Calculated properties

Crystal & Symmetry & System & Method & Remark & Result & observed \\
\hline
D022 TaNi3 & I4/mmm & ε_biax = -3.6% in the (001) plane & GGA-PBEsol & without LO-TO splitting & top zone-centre optical mode 291 cm-1 & - \\
RuIn2 & Fddd & at 3 GPa & GGA-PBEsol & - & cell volume per atom 18 A^3/atom & - \\
CoAgSn4 & P4/mmm & on the lattice of CoCuSn4 & GGA-PBEsol & - & electronic density of states near the Fermi level (within about 0.2 eV) 0.421 states/eV per atom & - \\
Ni3Pd & I4/mmm & - & r2SCAN meta-GGA & - & electronic density of states near the Fermi level (within about 0.2 eV) 1.272 states/eV per atom; mean magnitude of the group velocity on the Fermi surface 2.803 10⁵ m/s; spin polarisation near the Fermi level -78.33 %; largest single-site spin moment (m_max) 0.858 μB & - \\
Ag3AuS2 & R32 & - & r2SCAN meta-GGA & - & cell volume per atom 24 A^3/atom & Ag3AuS2 (P4132): volume = 19.13 Å³/atom (diffraction) \\
SrMgAu5 & I-4m2 & - & HSE06 hybrid DFT & - & electronic density of states near the Fermi level (within about 0.2 eV) 0.351 states/eV per atom & - \\
ordered Sr0.25Ca0.75S & P4/mmm & uniaxially strained by -0.75% along [110] & vdW-DF2 & without LO-TO splitting & top zone-centre optical mode 277 cm-1 & - \\
Na2CaSiSe4 & I-42m & - & N12 & - & electron effective mass 0.23 mₑ & - \\
SrLaPd2Sb2 & P-3m1 & - & HSE06 hybrid DFT & without LO-TO splitting & top zone-centre optical mode 193 cm-1 & - \\
ScRu2GeP & I4mm & - & HSE06 hybrid DFT & - & cell volume per atom 16 A^3/atom & - \\
Mo2RhNi & Pmmm & - & RPA@r2SCAN & - & ΔH_f -0.1 eV/atom & - \\
ScAuZn2 & I4/mmm & at the lattice parameters of ScIrZn2 & r2SCAN+SOC & - & theoretical bandgap energy 0.0 eV & - \\
Y2BiO2 & I4/mmm & under uniaxial strain of +4.5% in the [100] direction, other dimensions fixed & r2SCAN+SOC & - & theoretical bandgap energy 0.0 eV & unstrained Y2BiO2 (I4/mmm): band gap = 0 eV (a metal, no gap) \\
NaLiCdSnTe4 & I-4 & - & PET-MAD-S 1.6+D3(BJ) (machine-learned potential) & - & G_VRH 7.42 GPa; modulus of elasticity (Hill average) 20.26 GPa; C11 35.53 GPa; C12 21.94 GPa; C13 22.73 GPa; C33 25.34 GPa & - \\
In3GaAs3Sb & Pm & under uniaxial strain of +1.5% in the [001] direction, other dimensions fixed & HISS+SOC & doubtful: the gap is so narrow that the bands may be crossed or inverted & theoretical bandgap energy 0.1 eV & - \\
ordered MgSe0.75Te0.25 & Cm & - & GGA-PBEsol & without LO-TO splitting & top zone-centre optical mode 304 cm-1 & - \\
Cs2RbTlCl4 & I4/mmm & uniaxially strained by -1% along [001] & SCAN+rVV10 & - & E_strain 0.970 meV/atom; σ_uniaxial (tensile > 0) -0.469 GPa & - \\
Ni3In2Ag & P6/mmm & - & HSE06 hybrid DFT & - & theoretical bandgap energy 0.0 eV & - \\
Ni2Ga2Al & P-3m1 & ε_biax = -0.5% in the (0001) plane & PET-OMAD-S (machine-learned potential) & without LO-TO splitting & top zone-centre optical mode 365 cm-1 & - \\
Ga2AlB2P5 & R3m & - & HSE06 hybrid DFT & - & cell volume per atom 17 A^3/atom & - \\
Ti2PtLiIn2 & P-6m2 & - & MACE-MPA-0 (machine-learned potential) & - & ΔH_f -0.4 eV/atom & - \\
ordered Mg0.5Cd0.5O & I-42d & - & AK13 & - & average high-frequency dielectric constant 3.360; direction-averaged n(0) 1.833 & - \\
Rb2GaAlO4 & I-4 & - & PET-MAD-S 1.6 (machine-learned potential) & - & cell volume per atom 16 A^3/atom & - \\
BaPbSO6 & P312 & - & DFT-LDA & - & ΔH_f -1.7 eV/atom & - \\